Compound, Space group, System, Functional, Remark, Result, experiment
Cd2BaP2, "P-3m1, #164", -, RPBE, doubtful: it includes the strain energy of another functional's geometry, formation energy -0.59 eV/atom, -
PdCo2Mn(1 1 0), "P4mm, #99", 5.8 Å film, DFT-PBE, -, mean distance to the nearest neighbour 2.460 Å; distance between the film's outermost nuclei 4.181 Å; shortest distance between two atoms 2.297 Å, -
Nb3Ta2P5, "P-6m2, #187", "neutral phosphorus vacancy (site 2 of 3), 30-atom cell, from the pure elements", AM05, doubtful: it includes the strain energy of another functional's geometry, formation energy 4.34 eV, -
SnGe2, "P-3m1, #164", "substitutional bismuth impurity at the tin site, 1 in 8", DFT (LDA), doubtful: it includes the strain energy of another functional's geometry, substitution energy 0.63 eV, -
NiCoGeSi(0 0 1), "P21/m, #11", 11.7 Å film, DFT (LDA), -, density of states within about 0.2 eV of the Fermi level 0.496 states/eV per atom, -
Zr3TiO8, I-42m, "neutral Zr vacancy (8-fold site), 24-atom cell", DFT-PBE, doubtful, net spin moment of the cell 4 μB; largest spin moment on one atom 0.441 μB, -
NiHf4P(1 0 1), "P4/mcc, #124", 4.0 Å film, DFT-PBEsol, -, work function 3.75 eV, -
θ-Ga2Cu, -, "neutral copper vacancy, 24-atom cell", DFT-PBEsol, -, density of states within about 0.4 eV of the Fermi level 0.292 states/eV per atom, -
Al4GaP5(1 0 0), "I-4, #82", 8.7 Å film, DFT-PBE, -, electron affinity 4.84 eV, -
zinc-blende CdTe, F-43m, -, DFT (r2SCAN), -, volume 35.2 Å³/atom, volume = 34.01 Å³/atom (diffraction)
PbCsBrCl2 perovskite, "P4/mmm, #123", -, DFT-PBE, doubtful: the cell and its end members may not have kept one structure, energy of mixing from CsPbBr3 and CsPbCl3 in the Pm-3m structure 1.728 meV/atom, -
Al2InN3, "P3m1, #156", -, HSE06@PBE, -, theoretical widest gap near the Fermi level 1.697 eV; theoretical gap between filled and empty levels 1.697 eV, -
divanadium nitride, "I41/amd, #141", -, DFT-PBEsol, -, density of states within about 0.2 eV of the Fermi level 0.877 states/eV per atom, -
Al2RhIrRu2Ti2, "I4mm, #107", -, r²SCAN+rVV10, -, theoretical band gap 0.00 eV, -
MoSeTe, Cm, -, r²SCAN+rVV10, -, lattice constant a 28.16 Å; lattice constant b 3.424 Å; lattice constant c 5.925 Å, -
Li2Ga2SiGe, P-4m2, "neutral Si vacancy, 24-atom cell, from the pure elements", DFT-PBEsol, -, formation energy 1.40 eV, -
hafnium oxide(1 0 0), "P42/nmc, #137", 8.8 Å film, HSE06@PBE, -, ionization potential 6.23 eV, -
TiO2(B), C2/m, "(001) surface, 6.3 Å film", DFT (LDA), doubtful: it includes the strain energy of another functional's geometry, surface energy 0.79 J/m2, "TiO2 (rutile, P42/mnm): mean surface energy = 2.2 J/m² (anhydrous surface)"
WMoO6, Pm, "sheet, 2 layers", rVV10, -, cleavage energy 0.47 J/m2, -
cubic boron arsenide(1 1 0), -, 15.2 Å film, HSE06@PBE, -, ionization potential 5.44 eV, -
molybdenum mononitride(10-10), "P63/mmc, #194", 9.9 Å film, r²SCAN+rVV10, -, density of states within about 0.2 eV of the Fermi level 0.476 states/eV per atom, -
HfTiSi4, F222, -, PET-MAD-S 1.6 (machine-learned potential), -, shear modulus (Hill average) 94.94 GPa; Young's modulus (Hill average) 230.3 GPa, -
orthorhombic SnTi3(0 0 1), -, 9.4 Å film, r²SCAN+rVV10, -, theoretical band gap 0.00 eV, -
zinc-blende mercury selenide(1 1 0), -, 8.9 Å film, PBE+D3(BJ), -, electron affinity 4.75 eV, -
Al3CuNiCo, "C2, #5", "substitutional iron impurity at the nickel site, 1 in 4", DFT (r2SCAN), -, density of states within about 0.4 eV of the Fermi level 0.366 states/eV per atom; spin polarisation near the Fermi level -11.83 %; net spin moment of the cell 3.904 μB; largest spin moment on one atom 1.394 μB, -
4H-SnS2, P63mc, "sheet, 3 layers", PBE+D3, -, ionization potential 6.66 eV, SnS2 (P-3m1): ionisation energy = 6.54 eV
Mg3SSe2, "P-3m1, #164", -, DFT (r2SCAN), -, lattice constant a 3.800 Å; lattice constant c 9.310 Å; density 3.749 g/cm³; mean distance to the nearest neighbour 2.676 Å; shortest distance between two atoms 2.643 Å, -
Sb2Se3, Pnma, -, PET-OMat-S+D3(BJ) (machine-learned potential), -, volume 26.4 Å³/atom, volume = 26.92 Å³/atom (diffraction)
Pt2SSe2Te, "P3m1, #156", "nanosheet, 2 layers", PBE+D3(BJ), -, cleavage energy 0.79 J/m2, -
MgZnSe2, -, "(11-20) film, about 8 Å thick, with Te for the outermost Se", HSE06@PBE, -, theoretical smallest direct gap 3.284 eV, -
baddeleyite-type TaNO, -, -, DFT-PBE, -, lattice constant a 5.008 Å; lattice constant b 5.066 Å; lattice constant c 5.226 Å; density 10.72 g/cm³; mean distance to the nearest neighbour 2.036 Å; β of the conventional cell 99.71 °, "a = 4.967, b = 5.035, c = 5.183 Å (baddeleyite (monoclinic), 300 K, powder XRD, on the paper's own axes)"
Al2YSi2(11-20), "P-3m1, #164", 4.2 Å film, DFT-PBEsol, -, mean distance to the nearest neighbour 2.549 Å; distance between the film's outermost nuclei 2.458 Å; shortest distance between two atoms 2.471 Å, -